Computed values

Within MACE-MPA-0 (machine-learned potential), orthorhombic Cl1 Cs1 I5 Rb1 Sn1 [Imm2, no. 44] is found to have an atomic volume of 45.6 Å3/atom.

TaMo [Cmmm] was studied in PET-OMat-S (machine-learned potential), where its atomic volume equals 16.9 Å3/atom.

Within GFN1-xTB (tight binding), tetragonal ordered Sn0.75Si0.25 [P-4m2, no. 115] is found to have an atomic volume of 30.6 Å3/atom.

Within PBE+D3(BJ), rhombohedral Sb1 Sc1 Se2 Te1 [R3m, no. 160] is found to have an atomic volume of 26.2 Å3/atom.

orthorhombic Pt2InAs (platinum indium arsenide) [Pmn21, no. 31] was studied in PET-OMAD-S (machine-learned potential), where its atomic volume equals 17.7 Å3/atom.

Within MACE-MPA-0+D3(BJ) (machine-learned potential), trigonal Ba1 O9 Sr2 Ti2 Zr1 [P-3m1, no. 164] is found to have an atomic volume of 13.1 Å3/atom.

Within MACE-MPA-0+D3(BJ) (machine-learned potential), orthorhombic La1 O4 Sb1 [Pbcn, no. 60] is found to have an atomic volume of 15.1 Å3/atom.

Within MACE-MPA-0 (machine-learned potential), β-quartz GeO2 [P6222, no. 180] is found to have an atomic volume of 16.8 Å3/atom. Experimentally, GeO2 (P42/mnm) has a volume of 9.22 Å³/atom (diffraction).

Cd4STe3 [Pmm2] was studied in r2SCAN, where its atomic volume equals 32.5 Å3/atom.

Within r2SCAN, hexagonal Ag2 B1 C1 [P-6m2, no. 187] is found to have an atomic volume of 13.4 Å3/atom.

tetragonal ordered SrHf0.5Ti0.5O3 [P4/mmm, no. 123] was studied in SevenNet-l3i5 (machine-learned potential), where its atomic volume equals 13.2 Å3/atom.

orthorhombic Y2Mn2AlSb (yttrium manganese aluminum antimonide) [Amm2, no. 38] was studied in MACE-MPA-0 (machine-learned potential), where its atomic volume equals 21.5 Å3/atom.

Within LDA, monoclinic ordered PbGeSeS0.5Te1.5 [Cm, no. 8] is found to have an atomic volume of 25.8 Å3/atom.

Within PBEsol, rhombohedral ordered In0.5Al0.5Sb [R3m, no. 160] is found to have an atomic volume of 31.9 Å3/atom.

Pd2GaSb [Pmn21] was studied in PBEsol, where its atomic volume equals 17.4 Å3/atom.

trigonal Cs3SnPb2Br9 (cesium tin lead bromide) [P-3m1, no. 164] was studied in PBEsol, where its atomic volume equals 39.6 Å3/atom.